Calculated properties

MgZn4S5 (R3m), (11-20) surface, 7.8 Å film by DFT-PBE -> ionization potential 6.21 eV
CrTi2N3 (Immm) by DFT-r2SCAN -> magnetic moment 0.32 μB/atom
Li3LaCSe (P3m1), (11-20) surface, 8.1 Å film by SevenNet-0 (machine-learned potential) -> surface energy 0.33 J/m2
AlCsSO (Imma) by DFT-r2SCAN (remark: doubtful: it includes the strain energy of another functional's geometry) -> formation energy -2.10 eV/atom
AlFe6AsN2 (I-42m), (100) surface, thickness t = 5.2 Å by DFT-PBE -> magnetic moment 1.00 μB/atom
Cd5S2SeTe2 (Cm), neutral sulfur-site vacancy (V_S) (site 1 of 2), relative to the pure elements, supercell of 30 atoms by SevenNet-0 (machine-learned potential) -> formation energy 2.51 eV
CoIn (Pm-3m), (110) surface, thickness t = 4.3 Å by DFT-PBEsol -> work function 4.38 eV
orthorhombic SnSe (Pnma), 2D sheet, 2-layer slab by DFT (LDA) -> ionization potential 4.51 eV [expt.: SnSe (orthorhombic (GeS-type, Pnma)): ionisation energy 4.92 eV ((100) face, XPS secondary cut-off)]
Pt2NiCd (C2/m) by DFT (LDA) -> formation energy -0.12 eV/atom
21R-SiC (R3m), B substituting for C (site 5 of 7), 4.76% B by PBE+D3 -> calculated widest gap near the Fermi level 1.426 eV, calculated gap between filled and empty levels 0.000 eV [expt.: undoped SiC (21R, R3m): band gap 2.86 eV (4.2 K, indirect, exciton gap (exciton binding energy not added))]
cubic K2SiF6, (110) surface, thickness t = 8.6 Å by PBE0@PBE -> calculated smallest direct gap 9.655 eV [expt.: bulk K2SiF6 (Fm-3m): optical gap 9.6 eV (powder, 7.3 K, exciton peak in synchrotron VUV luminescence excitation spectrum)]
bcc Hg, (001) surface, thickness t = 7.6 Å by DFT-PBE -> mean distance to the nearest neighbour 3.512 Å, distance between the film's outermost nuclei 6.670 Å, shortest distance between two atoms 3.512 Å
WO3 (P4/nmm), substitutional phosphorus impurity at the oxygen site (P_O) (next to 1 W), site fraction 1/24 by SCAN (remark: doubtful: the moment doesn't fit the electron count, so bands are partly filled on this k-mesh) -> net spin moment of the cell 1.222 μB, largest spin moment on one atom 0.469 μB
TiHfO4 (P-42_1m), (100) surface, thickness t = 4.7 Å by DFT-PBEsol -> ionization potential 7.83 eV
TaSi2 (Fddd), (001) surface, 10.8 Å film by DFT-PBE -> mean distance to the nearest neighbour 2.575 Å, distance between the film's outermost nuclei 8.967 Å, shortest distance between two atoms 2.531 Å
NiPtGe2 (Pmc2_1) by DFT-PBE -> density of states within about 0.2 eV of the Fermi level 0.293 states/eV per atom
SnGe5N8 (Pm) by MS2 (remark: doubtful) -> hole mass (harmonic mean over directions) 4.517 m_e
Si6C5Ge (Pmm2), Ga substituting for Si (site 2 of 4), 16.7% Ga by rSCAN -> density of states within about 0.4 eV of the Fermi level 0.200 states/eV per atom
VBC (P-6m2), neutral carbon-site vacancy (v_C), 36-atom supercell by DFT (LDA) -> density of states within about 0.4 eV of the Fermi level 0.595 states/eV per atom
PaYO4 (I4_1/amd), (110) surface, thickness t = 7.5 Å by DFT-PBEsol -> surface energy 1.30 J/m2
Si6C3SnGe2 (Cm) by MACE-MPA-0 (machine-learned potential) -> formation energy 0.33 eV/atom
Mg3Si2GeP6 (P31m) by DFT-PBEsol -> volume 21.5 Å³/atom
alpha-Zr, (0001) surface, thickness t = 7.8 Å by revPBE -> calculated band gap 0.00 eV [expt.: bulk Zr (P63/mmc): band gap 0 eV (a metal, no gap)]
TlSe-type TlInS2 (I4/mcm) by HSE06@PBE -> calculated smallest direct gap 1.422 eV [expt.: TlInS2 (layered, C2/c): smallest direct gap 2.58 eV (10 K, absorption and reflection spectroscopy)]
rhombohedral Bi (R-3m), (11-20) surface, 4.6 Å film by DFT-PBE -> surface energy 0.23 J/m2 [expt.: Bi (phase not stated): mean surface energy 0.501 J/m² (509 to 518 K)]
CoFe3 (Pmma) by EAM (force field) -> shear modulus (Hill average) 74.36 GPa, Young's modulus (Hill average) 195.9 GPa
sinoite (Si2N2O), neutral silicon-site vacancy (V_Si), relative to the pure elements, supercell of 30 atoms by WC (remark: doubtful: it includes the strain energy of another functional's geometry) -> formation energy 12.77 eV
CsAlMo2O8 (P-3m1), neutral Mo vacancy, 36-atom cell, from the pure elements by DFT-r2SCAN (remark: doubtful: it includes the strain energy of another functional's geometry) -> formation energy 17.22 eV
Hf2ZrTiN4 (Pmmm) by DFT-PBEsol -> lattice constant a 3.142 Å, lattice constant b 4.455 Å, lattice constant c 6.284 Å
Sn2Hf3Ca3C2 (P-4m2) by PET-OMAD-S (machine-learned potential) -> bulk modulus 90 GPa
Hf2LaKO6 (I-42m), (100) surface, thickness t = 8.5 Å by DFT-PBE -> electron affinity 1.99 eV
TiO2-II (Pbcn), (100) surface, thickness t = 9.2 Å by DFT (LDA) -> electron affinity 5.56 eV [expt.: TiO2 (rutile, P42/mnm): electron affinity 3.9 eV (approximate)]